Computed values

DFT (PBE) predicts that VNiSi (P-62m) (remark: not the ground state) has a net magnetic moment μ of 0.23 μB per atom. DFT (PBE) predicts that a sheet of VSe2 (-1% biaxial strain in its plane) has a net magnetic moment μ of 0.33 μB per atom. DFT (PBEsol) gives a sheet of Ge2MnSe4 a net magnetic moment μ of 0.43 μB per atom. r2SCAN+rVV10 gives KNaFe4As4 (Cmmm) (spins alternating (001) planes) a net magnetic moment μ of 0.05 μB per atom. PBE+U gives Pb2FeTa6O18 (Cm) a net magnetic moment μ of 0.15 μB per atom. DFT (PBEsol) gives isoferroplatinum (Pt3Fe) (remark: not the ground state) a net magnetic moment μ of 1.08 μB per atom. Measurements on Pt3Fe (disordered fcc, Fm-3m) find a saturation moment per atom of 1 μB (disordered by cold working, low temperature). LAK predicts that NiAgCuIn (Pmmm) (on the lattice of PtAgCuIn) has a net magnetic moment μ of 0.04 μB per atom. DFT (PBE) predicts that Fe3Co (Cmmm) (+3% uniaxial strain along [010]) has a net magnetic moment μ of 2.33 μB per atom. In experiments on unstrained Fe0.75Co0.25 (alloy, Im-3m), the saturation moment per atom is 2.45 μB (magnetization). DFT (PBEsol) gives MoSn3S8 (R-3m) (remark: not the ground state) a net magnetic moment μ of 0.13 μB per atom. r2SCAN+rVV10 gives cubic perovskite NdAlO3 a net magnetic moment μ of 0.60 μB per atom. DFT (LDA) predicts that Ni3Pd (Cmmm) has a net magnetic moment μ of 0.44 μB per atom. When Ni0.75Pd0.25 (alloy, Fm-3m) is measured, the saturation moment per atom is 0.59 μB. DFT (PBEsol) predicts that a sheet of CrTe2 (+2% uniaxial strain in its plane, at right angles to a shortest lattice vector) has a net magnetic moment μ of 0.80 μB per atom. DFT (PBEsol) predicts that CeP (Fm-3m) has a net magnetic moment μ of 0.18 μB per atom. DFT (PBEsol) gives CsCl-type CoFe a net magnetic moment μ of 2.24 μB per atom. In the lab, CoFe (Pm-3m) shows a saturation moment per atom of 2.5 μB (0 K). DFT (PBE) gives FeS (Fm-3m) (remark: not the ground state) a net magnetic moment μ of 1.71 μB per atom. DFT (PBE) predicts that MgDy (Pm-3m) has a net magnetic moment μ of 2.78 μB per atom. DFT (r2SCAN) gives Sr2FeVO6 (P4/mmm) a net magnetic moment μ of 0.40 μB per atom. DFT (PBEsol) gives La3FeAl2O9 (P4/mmm) (at 12 GPa) (remark: doubtful: the k-mesh, or the interpolation on it, may be too coarse) a net magnetic moment μ of 0.15 μB per atom. DFT (PBE) gives Co (Im-3m) a net magnetic moment μ of 1.81 μB per atom. As measured, Co (Im-3m) has a saturation moment per atom of 1.41 μB (bcc). DFT (PBE) predicts that Ta3VS10 (P4mm) (at 3 GPa) has a net magnetic moment μ of 0.03 μB per atom. optB88-vdW predicts that Pd2MnNiO4 (P2/m) (on the lattice of Pd2CoNiO4) has a net magnetic moment μ of 0.51 μB per atom. PBE+U gives RbSrMnO3 (Cmce) a net magnetic moment μ of 0.67 μB per atom. DFT (PBE) predicts that Fe2GaSb (P2_1) (-2.4% biaxial strain in the (001) plane, other dimensions held) has a net magnetic moment μ of 0.57 μB per atom. DFT (PBEsol) predicts that NiAs-type FeTe has a net magnetic moment μ of 0.75 μB per atom.